Calculated properties

Formula, Symmetry, System, Theory, Remark, Result, expt.
intermetallic UCoSn, P-62m, (11-21) surface plane, DFT-r2SCAN, "on the UCo side of (11−21), N next to U, H to Co and U", barrier to splitting adsorbed NH3 in r2SCAN 0.69 eV; energy of NH3's fragments side by side in r2SCAN -1.48 eV; transition-state energy for splitting NH3 in r2SCAN -0.181 eV, -
Li2SrSiO4, P3121, -, "an estimate of Ce³⁺'s light (r2SCAN+U ΔSCF and a learned potential's force constants, scaled to measurement)", -, estimated energy of Ce³⁺'s 5d-4f emission 3.07 eV, -
Pt2Mo-type VNi2, Immm, -, DFT-r2SCAN, -, elongation of the equilibrium shape 1.006; flatness of the equilibrium shape 1.09; mean surface energy of the equilibrium shape 2.78 J/m²; formation energy of a 5 nm particle 0.019 eV per atom; sphericity of the equilibrium shape 0.94, -
barium titanium oxide Ba2Ti3O8, C2/m, Hf on the Ba site, the study of a defect in HSE06 (with r2SCAN's lattice and size correction), -, "defect's deepest level by HSE06, from the nearer band edge 1.00 eV", -
sodium copper bromide NaCu5Br12, P-1, -, r2SCAN+rVV10, -, largest atomic moment 0.48 μB; magnetisation 0.00 T; lead of parallel spins over the best other order -7 meV per magnetic atom, -
Mn3Ru, Cmcm, (010) surface, DFT-r2SCAN, -, work function 4.4 eV, -
CaRh2Si, Pnma, -, DFT-r2SCAN, -, net magnetic moment 0.0 μB per atom, -
yttrium selenide Y2Se3, Fddd, -, "HSE06 with spin-orbit coupling where it matters, at 300 K", -, density-of-states mass of the holes in HSE06 1.01 mₑ, -
AgCrP2Se6, C2, -, r2SCAN+rVV10, the magnetic order is undecided, largest atomic moment 2.91 μB; magnetisation 0.15 T; lead of parallel spins over the best other order 0.0 meV per magnetic atom, -
scandium indium oxide Sc4In2O9, P-3c1, -, DFT-r2SCAN, -, bulk modulus 185 GPa, -
zirconium titanium nitride Zr3TiN4, R-3m, (01-18) surface plane, RPBE, "on (01−18), O next to Zr, H to N", energy of H2O's fragments side by side in RPBE -0.66 eV, -
palladium germanide Pd4Ge, P-1, (1-11) surface plane, the study of adsorption in HSE06 (starting from r2SCAN's structures), -, adsorption energy of H by HSE06 -0.54 eV; adsorption energy of S by HSE06 -1.318 eV; adsorption energy of H less that of S by HSE06 0.77 eV, -
Mg2Al2Te2Se3, P-3m1, -, r2SCAN+rVV10, -, net magnetic moment 0.0 μB per atom, -
rhodium aluminum arsenide Rh5Al2As, Pbam, (001) surface plane, DFT-r2SCAN, -, surface energy 2.0 J/m², -
titanium indium nitride Ti2InN, P6_3/mmc, O in an interstitial position, DFT-r2SCAN, -, volume that one added O atom takes up 11.7 Å³; change of the cell's net moment with one O atom added 0.00 μB, -
VAsO4, Pbcn, -, G0W0 with spin-orbit coupling, -, calculated band gap 4.5 eV, -
bismuth copper sulfide Bi5CuS8, C2, -, r2SCAN+rVV10, -, density 6.69 g/cm³; energy above competing phases 10 meV/atom; cohesive energy 3.38 eV/atom, -
lanthanum platinum silicide La3PtSi3, Imm2, -, DFT-r2SCAN, the magnetic order is undecided, largest atomic moment 0.10 μB; magnetisation 0.04 T; size of the spin polarisation at Fermi level 23 %, -
intermetallic CaAl3, P6_3/mmc, -, "r2SCAN, from the Fermi surface", -, mean plasma frequency 5.94 eV, -
Li2ThN2, P-3m1, -, DFT-HSE06, -, calculated least direct gap 3.46 eV; calculated band gap with spin-orbit coupling 3.19 eV, -
intermetallic TbCu16Au4In3, P-43m, -, DFT-r2SCAN, 4f moments left out, net magnetic moment 0.0 μB per atom, -
intermetallic TiAl2, P6_3/mmc, -, DFT-r2SCAN, -, volume 16 Å³ per atom, TiAl2 (Cmmm): volume 16.09 Å³/atom (diffraction)
Ti3SiN2, P6_3/mmc, (10-11) surface plane, DFT-r2SCAN, -, surface energy 1.9 J/m², -
TaPd12In3, I4/mmm, -, DFT-r2SCAN, -, shear modulus 58 GPa; Young's modulus 156 GPa, -
potassium zinc scandium telluride KZnScTe3, Cmcm, (010) surface plane, DFT-r2SCAN, -, ionization potential 3.2 eV, -
magnesium gallium selenide Mg3Ga2Se6, C2, -, r2SCAN+rVV10, -, density 4.04 g/cm³; energy above competing phases 38 meV/atom; cohesive energy 3.61 eV/atom, -
barium cadmium arsenide Ba2CdAs2, Cmc2_1, -, DFT-r2SCAN, -, density 5.42 g/cm³; energy above competing phases -70 meV/atom; cohesive energy 3.34 eV/atom, -
In3PTe3, Cm, (010) surface plane, DFT-r2SCAN, -, surface energy 0.4 J/m², -
magnesium zinc selenide MgZn3Se4, I-42m, (110) surface plane, r2SCAN+rVV10, -, semilocal electron affinity 3.93 eV; semilocal ionisation energy 6.12 eV, -
spiroffite (Mn2Te3O8), -, -, DFT-HSE06, -, calculated least direct gap 3.47 eV, -
μ-Nb7Ni6, -, -, DFT-PBEsol, -, net magnetic moment 0.0 μB per atom, -
cobalt gallium germanide Co4GaGe3, R3, -, OFR2, the magnetic order is undecided, largest atomic moment 0.36 μB; magnetisation 0.15 T; size of the spin polarisation at Fermi level 76 %; lead of parallel spins over the best other order 2 meV per magnetic atom, -